Simulation summary

Calculations on a neutral V_Se center (site 2 of 2) in trigonal In₄SSe₂Te (P3m1) (32 atoms per supercell) with HSE06@PBE yield a theoretical widest gap near the Fermi level of 0.644 eV and a theoretical gap between filled and empty levels of 0.644 eV.
Calculations on a (112̄0)-oriented ferroelectric LN surface (R3c) (10.3 Å thick film) with optB88-vdW (remark: doubtful: it includes the strain energy of another functional's geometry) yield a surface energy of 1.28 J/m2.
Calculations on a (001)-oriented monoclinic AlGaInN₃ surface (P2₁) (14.7 Å thick film) with HSE06@PBE yield a theoretical band gap of 2.82 eV.
With DFT-HSE06, we obtain for a (010)-oriented orthorhombic AlAs₂Ga₂N surface (Imm2) (3.8 Å thick film) a theoretical smallest direct gap of 1.524 eV.
With PBE+rVV10L, we obtain for a (100)-oriented cubic germanium monotelluride surface (18.0 Å thick film) an electron affinity of 3.81 eV. Experimentally, GeTe (R3m) has an electron affinity of 4.2 eV (2e+20 carriers per cm³, from Al-Al2O3-GeTe junction, tunnelling).
With rev-vdW-DF2, we obtain for a two-dimensional structure of trigonal SSeZr (P3m1) (3 monolayers) (remark: doubtful) an ionization energy of 5.90 eV.
With DFT-HSE06, we obtain for a film with its surfaces parallel to the (100) planes of titanium monoselenide (t ≈ 10 Å, outermost Se atoms replaced with S) a theoretical band gap of 0.00 eV.
With SevenNet-0+D3(BJ) (machine-learned potential), we obtain for a two-dimensional structure of 4H-cadmium(II) iodide (1-layer) a cleavage energy of 0.21 J/m2.
Calculations on orthorhombic MoSi₄W (Cmmm) with DFT (LDA) (remark: doubtful) yield a density of states within about 0.2 eV of the Fermi level of 0.090 states/eV per atom.
Calculations on monoclinic Al₃AsB₂GaP₅ (Cm) with DFT-PBE yield an energy of formation of -0.31 eV/atom.
Calculations on monoclinic AlAs₂GaIn₃P₃ (Pm) with DFT (LDA) (remark: doubtful: the gap is so narrow that the bands may be inverted) yield a mean electron mass of 0.05 m_e.
Calculations on hexagonal C₂SiTi (P6₃mc) with DFT-PBEsol yield a theoretical widest gap near the Fermi level of 0.962 eV and a theoretical gap between filled and empty levels of 0.962 eV.
Calculations on a sheet of InSbSeTe2 (R3m) (2 layers) with DFT-HSE06 (remark: doubtful) yield an ionization energy of 5.43 eV.
With DFT (LDA), we obtain for a (112̄0)-oriented trigonal AlInNSb surface (P3m1) (5.8 Å thick film) (remark: doubtful) a density of states within about 0.2 eV of the Fermi level of 0.107 states/eV per atom.
With DFT-PBEsol, we obtain for a neutral Alᵢ center in spinel cadmium thioaluminate (28 atoms per supercell) a theoretical widest gap near the Fermi level of 1.021 eV and a theoretical gap between filled and empty levels of 0.000 eV. Experimentally, undoped CdAl2S4 (tetragonal, I-4) has a band gap of 4.2 eV (approximate).
Calculations on orthorhombic MoS₈V₂W (Pmm2) with optB88-vdW (remark: doubtful) yield a density of states within about 0.4 eV of the Fermi level of 0.476 states/eV per atom.
Calculations on a (112̄0)-oriented rhombohedral Ba₂ClP surface (R3̄m) (9.2 Å thick film) with DFT-PBEsol yield an electron affinity of 1.86 eV.
With DFT-PBE, we obtain for orthorhombic HfS₂Si₂Zr (Imma) a mean distance from Hf to its 9 nearest neighbours of 2.747 Å.
Calculations on a (110)-oriented tetragonal magnesium chromate surface (I4₁/amd) (4.7 Å thick film) with DFT-PBEsol (remark: doubtful) yield an electron affinity of 5.58 eV.
With MACE-MPA-0 (machine-learned potential), we obtain for orthorhombic CdSSeTe₂Zn₃ (Pmm2) a bulk modulus of 48 GPa.
Calculations on a (001)-oriented scandium aluminate perovskite surface (Pnma) (5.0 Å thick film) with MS2 yield an electron affinity of 2.64 eV.
Calculations on a (0001)-oriented hexagonal AgLi₂P surface (P6₃/mmc) (15.3 Å thick film) with DFT-r2SCAN (remark: doubtful: it includes the strain energy of another functional's geometry) yield a surface energy of 0.51 J/m2.
Calculations on monoclinic GaIn₃N₆Sc₂ (Cm) with DFT-r2SCAN yield a density of 5.607 g/cm³, a mean distance to the nearest neighbour of 2.070 Å, a lattice constant a of 18.15 Å, a lattice constant b of 3.480 Å, a lattice constant c of 5.516 Å and a β of the conventional cell of 90.02 °.
With PBE+D3, we obtain for cubic aluminum arsenide a volume of 23.1 Å³/atom. Experimentally, AlAs (F-43m) has a volume of 22.67 Å³/atom (diffraction).
Calculations on a (100)-oriented orthorhombic NbS₄V surface (Cmmm) (8.2 Å thick film) with DFT-PBEsol yield a mean distance to the nearest neighbour of 2.304 Å, a distance between the film's outermost nuclei of 7.828 Å and a shortest distance between two atoms of 2.213 Å.
Calculations on Sc7InN8 (C2/m) with optB88-vdW yield a theoretical widest gap near the Fermi level of 0.513 eV and a theoretical gap between filled and empty levels of 0.513 eV.
Calculations on the (110) surface of zinc-blende SiGe (F-43m) (21.5 Å film, hydrogen-capped) with DFT-PBE yield a theoretical band gap of 0.76 eV. Experiment gives Si0.5Ge0.5 (alloy, amorphous) an optical gap of 1.43 eV (film, hydrogenated a-Si,Ge:H, about 50 at.% Ge, magnetron sputtered, Tauc plot).
Calculations on a (112̄0)-oriented hexagonal yttrium disilicide surface (P6/mmm) (6.1 Å thick film) with WC yield a density of states within about 0.2 eV of the Fermi level of 0.376 states/eV per atom.
Calculations on orthorhombic Cr₂Ge₆Mo (C222) with DFT-PBEsol (remark: doubtful: it includes the strain energy of another functional's geometry) yield an energy of formation of -0.05 eV/atom.
Calculations on a (001)-oriented rock-salt barium monoxide surface (Fm3̄m) (8.2 Å thick film) with HSE06@PBE yield a theoretical band gap of 3.25 eV. Measurements on bulk BaO (NaCl structure, Fm-3m) find a band gap of 3.98 eV (2 K, direct, at X).
With MACE-MPA-0 (machine-learned potential), we obtain for the (110) surface of K (Im-3m) (3.7 Å film) a surface energy of 0.06 J/m2. In experiments on K (Im-3m), the mean surface energy is 0.12 J/m².
Calculations on a (100)-oriented MnP-type platinum silicide surface (11.2 Å thick film) with DFT-PBEsol yield a density of states within about 0.2 eV of the Fermi level of 0.279 states/eV per atom.